Calculated properties

- trigonal ordered MgS0.5Te0.5 (P3m1), +2.4% biaxial strain in the (11-20) plane: GW (G0W0 from PBE) computed minimum vertical band gap 2.371 eV
- Ag: PET-OMat-S (machine-learned potential) volume 17.9 Å³ per atom [experiment: volume = 16.87 Å³/atom (diffraction)]